{"compound": "W7MoSe16", "space_group": "P-6m2, #187", "method": "an optimally tuned hybrid with spin-orbit coupling", "theoretical band gap [eV]": 1.27}
{"compound": "Li4GeO4", "space_group": "Cmcm", "method": "HSE", "theoretical band gap [eV]": 6.19}
{"compound": "wurtzite ZnO", "method": "B3LYP", "theoretical band gap [eV]": 2.78, "observed": "band gap 3.25 eV"}
{"compound": "β-AgVO3", "space_group": "Cm, #8", "method": "evGW0", "theoretical band gap [eV]": 3.07}
{"compound": "ScCrTeO6", "space_group": "P321, #150", "method": "HSE", "theoretical band gap [eV]": 4.05}
{"compound": "BaZrN2", "space_group": "P4/nmm, #129", "method": "r²SCAN", "theoretical band gap [eV]": 1.47, "observed": "band gap 1.97 eV (polycrystal, optical absorption edge)"}
{"compound": "CaPb3Te4", "space_group": "Cmmm, #65", "method": "r2SCAN+rVV10", "theoretical band gap [eV]": 1.19}
{"compound": "In2TiF6", "space_group": "P-3m1, #164", "method": "r²SCAN", "theoretical band gap [eV]": 2.74}
{"compound": "Zn2Si2AsP3", "space_group": "C2, #5", "method": "G0W0 with spin-orbit coupling", "theoretical band gap [eV]": 2.01}
{"compound": "Mg2CdTe3", "space_group": "Cc, #9", "method": "HSE", "theoretical band gap [eV]": 2.65}
{"compound": "Cu3TaTe3S", "space_group": "R3m, #160", "method": "DD-r2SCANH with spin-orbit coupling", "theoretical band gap [eV]": 1.74}
{"compound": "PrInO3", "space_group": "Pnma, #62", "method": "DD-RSH-CAM", "remark": "4f levels left out", "theoretical band gap [eV]": 5.25}